r2SCAN run on θ-Ni2Si finished: shear modulus G = 68 GPa, Young's modulus = 185 GPa; vs measured: Ni2Si (Pnma): Young's modulus = 160.88 GPa
r2SCAN run on Li3V2Sb4(10-12) (P63/mmc, #194) finished: electron work function = 3.78 eV
r2SCAN run on Ca2PN3 (Cmce, #64) finished: K0 = 130 GPa
r2SCAN run on Ca2CrNbO6 (P21/c, #14) finished: highest magnetic moment on any atom = 2.35 μ_B, magnetization = 0.00 T, E(lowest non-FM order) − E(FM) = -18 meV per magnetic atom
r2SCAN run on HoMn6Sn6 (P6/mmm) finished: heat of formation = -0.19 eV atom⁻¹
r2SCAN+rVV10 run on AgZn2InSe4 (I-42m, #121) finished: shear modulus G = 19 GPa, Young's modulus = 53 GPa
optB86b-vdW run on Bi2GeTe4 (R-3m, #166) finished: heat of formation = -0.18 eV atom⁻¹; vs measured: formation enthalpy = -114 kJ/mol
r2SCAN+U+rVV10 run on rhombohedral CuFeO2 finished: volume per atom = 11.3 Å³/atom; vs measured: volume = 11.41 Å³/atom (diffraction)
r2SCAN+rVV10 run on C15H8O2NF3(20-1) (Cc, #9) finished: γ_surf = 0.15 J m-2
r2SCAN run on Ho3Fe2Ge4(100) (C2/m, #12), a different cut finished: γ_surf = 1.33 J m-2
r2SCAN+DMFT at 600 K with a fixed double counting, paramagnetic run on TaCo4Be3 (P4/mmm, #123) finished: PM-state E_gap (DMFT) = 0.0 eV, DMFT mass renormalization = 1.28, DMFT Sommerfeld coefficient per mole of formula units = 5.9 mJ/(mol K²), maximum instantaneous local moment along a single axis (DMFT) = 1.30 μ_B, largest screened local moment along one axis from paramagnetic DMFT = 0.06 μ_B
r2SCAN+DMFT at 600 K run on calcite-type VBO3 (R-3c) finished: relative DMFT spectral weight of the magnetic ions at the poorer gap edge (taken as 0 for no gap or a gap set by a wide band) = 91 %
r2SCAN run on MgGa2 (P63/mmc, #194) finished: heat of formation = -0.15 eV atom⁻¹; vs measured: MgGa2 (phase not stated): formation enthalpy = -34.2 kJ/mol (referred to solid Mg and solid Ga)
G₀W₀@r2SCAN, with r2SCAN's spin-orbit correction run on CdAlSbS (R3m, #160), light: sun, lifetime: 1, gap: G0W0, bands: semilocal finished: calculated energy gap of the cell's light-absorbing material = 1.12 eV
r2SCAN run on Ba3AlO (Pm-3m, #221) finished: K0 = 35 GPa
r2SCAN run on ZrS (P4/nmm) finished: volume per atom = 18.0 Å³/atom; vs measured: volume = 19.88 Å³/atom (diffraction)
r2SCAN run on Cu5O2(AsO4)2 (P-1, #2) finished: heat of formation = -0.99 eV atom⁻¹
r2SCAN run on MnGa3 (Pm-3m, #221) finished: D_calc = 6.97 g/cm3, E_compound − E_competing phases = 121 meV per atom, cohesive energy (E_coh) = 2.97 eV atom⁻¹, DOS(EF) = 0.43 per eV per atom
r2SCAN run on Hf4N3 (R3m), (0001) surface finished: γ_surf = 2.27 J m-2
r2SCAN run on B20 MnSi(100) (P213, #198) finished: electron work function = 4.37 eV
r2SCAN run on BaPdSn3 (I4mm) finished: calculated band-gap energy = 0.00 eV
r2SCAN run on Li2Mg3Si2 (R3m, #160) finished: D_calc = 1.86 g/cm3, E_compound − E_competing phases = 11 meV per atom, cohesive energy (E_coh) = 2.75 eV atom⁻¹
r2SCAN+D4 run on ZnC5PO3NH6Cl2 (P21/c, #14) finished: D_calc = 2.02 g/cm3, E_compound − E_competing phases = 154 meV per atom
r2SCAN run on Ti2CrRh(101) (P4/mmm, #123) finished: electron work function = 3.80 eV
r2SCAN run on Ti2Cu3(110) (I4/mmm, #139) finished: γ_surf = 1.83 J m-2
PBEsol run on NiAs-type TiS finished: volume per atom = 14.3 Å³/atom; vs measured: volume = 15.18 Å³/atom (diffraction)
r2SCAN run on CaAl2O4 (P21/c, #14) finished: volume per atom = 12.5 Å³/atom; vs measured: volume = 12.73 Å³/atom (diffraction)
HSE06 run on ordered Hg0.5Cd0.25Zn0.25S (I-42m, #121) finished: calculated smallest valence-to-conduction band separation at the same k-point = 1.40 eV
r2SCAN+U run on AlVMoO7 (Pnma, #62) finished: magnetic moment = 0.00 Bohr magnetons per atom
r2SCAN+rVV10 run on ilmenite-type LiAsO3(0001) finished: γ_surf = 0.45 J m-2
r2SCAN run on BaTa6O16 (Amm2, #38) finished: magnetic moment = 0.00 Bohr magnetons per atom
r2SCAN run on YCuAl (P-62m, #189) finished: K0 = 88 GPa